First-principles data

| formula | symmetry | system | theory | remark | result | measured |
|---|---|---|---|---|---|---|
| HfGeTiO₆ | Imm2 | - | r2SCAN meta-GGA | - | m_e* 0.68 mₑ | - |
| NaNF₆ | Fm3̄m | - | AM05 | doubtful | harmonic mean of the directional hole effective masses 6.155 mₑ | - |
| Cu₂InGaO₄ | P3̄m1 | - | DFT (PBE) | - | E_f -1.17 eV atom⁻¹ | - |
| BaAg₂S₂ | P3̄m1 | - | DFT (PBE) | - | cell volume per atom 24.5 Å3/atom | volume 23.97 Å³/atom (diffraction) |
| Sc₅YN₆ | C2/m | - | PBE0+D3(BJ)-ATM | - | computed energy band gap 1.50 eV | - |
| Sn4C9Si3 | P3m1 | +2.4% biaxial strain in the (0001) plane, other dimensions held | rVV10 | - | mean density of states in a window of roughly ±0.4 eV centred on E_F 0.157 states/eV per atom; strain energy 14.84 meV per atom; mean in-plane normal stress in the tension-positive convention 6.980 GPa | - |
| K₄ZnP₂ | R3̄m | - | DFT (PBEsol) | - | cell volume per atom 33.3 Å3/atom | volume 34.53 Å³/atom (diffraction) |
| Sc2GaAlO6 | P-6m2 | -2% biaxial strain in the (0001) plane | HSE06 hybrid DFT | - | computed energy band gap 5.33 eV | - |
| Pb₂HfTiO₆ | R3m | - | PBE+U | - | cell volume per atom 13.7 Å3/atom | - |
| Pd8In3Sn | P-6m2 | - | AM05 | - | mean density of states in a window of roughly ±0.4 eV centred on E_F 0.385 states/eV per atom | - |
| IrPd₃Si₄ | Pm | - | SevenNet-l3i5 (machine-learned potential) | - | lowest zone-center optical phonon frequency (negative if imaginary) 46.18 cm^-1 | - |
| Mn3Co3Sn2 | P-4m2 | - | DFT (PBEsol) | - | mean density of states in a window of roughly ±0.2 eV centred on E_F 1.078 states/eV per atom; spin polarization near the Fermi level -57.55 %; maximum local spin moment 2.981 Bohr magnetons | - |
| Al₂NP | P6̄m2 | - | DFT (PBE) | - | computed energy band gap 0.33 eV | - |
| Na6Cl5I | Cmmm | - | DFT (PBEsol) | - | distance from I to its farthest first-shell neighbor 3.057 angstrom | - |
| CdScInO₄ | R3m | +1.5% uniaxial strain along [0001] | PBE0 | - | computed energy band gap 3.20 eV | - |
| β-tin Ge | I41/amd | - | DFT (PBE) | - | mean density of states in a window of roughly ±0.2 eV centred on E_F 0.412 states/eV per atom; average electron speed at the Fermi level 13.28 10⁵ m/s; modulus of rigidity (Hill average) 35.61 GPa; Young's modulus (Voigt–Reuss–Hill average) 91.24 GPa; ΔE vs. the cubic diamond phase 220.7 meV per atom | Ge (Fd-3m): shear modulus 54.8 GPa, Young's modulus 131.9 GPa (298 K) |
| ZrSiSe | P4/nmm | on the lattice of ZrSiS | MACE-MPA-0 (machine-learned potential) | - | c44 113.0 GPa; Poisson's ratio ν_H in the Hill approximation 0.264; longitudinal wave speed c_L in a polycrystal 7.491 km s⁻¹; transverse wave speed c_T in a polycrystalline solid 4.240 km s⁻¹; θ_D from the mean sound velocity 548.0 K | - |
| AgSbCl₂I₂ | P3m1 | - | revPBE+D3(BJ) | - | mean density of states in a window of roughly ±0.2 eV centred on E_F 0.474 states/eV per atom | - |
| CdIn2Se4 | P-42m | -1.2% uniaxial strain along [100] | PBE0 | - | computed energy band gap 2.46 eV | unstrained CdIn2Se4 (P-42m): band gap 1.55 eV (photocurrent spectral response in a photoelectrochemical cell) |
| CrMoO6 | P4mm | on the lattice of WMoO6 | DFT (PBEsol) | doubtful | average nearest-neighbor distance 1.750 angstrom; mean distance d_avg of the 5 nearest atoms from the Cr site 1.795 angstrom | - |
| HfMoSe₄ | P4̄m2 | - | DFT (PBE) | - | magnetization M 0.33 μ_B/atom | - |
| FeCo₂Ni | P4/mmm | - | DFT (PBE) | - | E_f -0.03 eV atom⁻¹ | - |
| Ga₂Sb₂Se₃Te₃ | Cm | - | DFT-LDA | - | E_f -0.17 eV atom⁻¹ | - |
| HfVMoC2 | R3m | - | PET-OMAD-S (machine-learned potential) | without LO-TO splitting | top zone-centre optical mode 676 cm^-1 | - |
| Pt3Se4Te2 | P3m1 | - | LDA (VWN) | - | mean density of states in a window of roughly ±0.2 eV centred on E_F 0.348 states/eV per atom | - |
| CuPb₃O₄ | Fmm2 | - | PW91 | - | harmonic mean of the directional hole effective masses 2.751 mₑ; maximum local spin moment 0.422 Bohr magnetons | - |
| Bi₂SSeTe | - | sheet, +1.5% biaxial strain in its plane | HSE03 | - | computed smallest direct gap 1.758 eV | - |
| InGaPSb | Pmm2 | +1.6% biaxial strain in the (010) plane | PET-MAD-S 1.6 (machine-learned potential) | - | lowest zone-center optical phonon frequency (negative if imaginary) 65.28 cm^-1 | - |
| K₂MnPI | Ima2 | spins ferromagnetic | DFT (PBE) | - | maximum local spin moment 3.963 Bohr magnetons | - |
| Ga₃Al₂P₃As₂ | R3m | +1.5% shear strain between [0001] and [1-100] | DFT (PBEsol) | - | harmonic mean of the directional hole effective masses 0.227 mₑ; strain energy 0.598 meV per atom; shear stress τ 0.602 GPa | - |
| NiO | P42/mmc | +1% uniaxial strain along [100] | HSE06 hybrid DFT | - | computed energy band gap 2.29 eV | unstrained NiO (rocksalt (cubic), Fm-3m): band gap 4.3 eV |
| ZnCr2O4 | Fd-3m | -2.4% biaxial strain in the (001) plane | r2SCAN meta-GGA | not the ground state | magnetization M 0.86 μ_B/atom | - |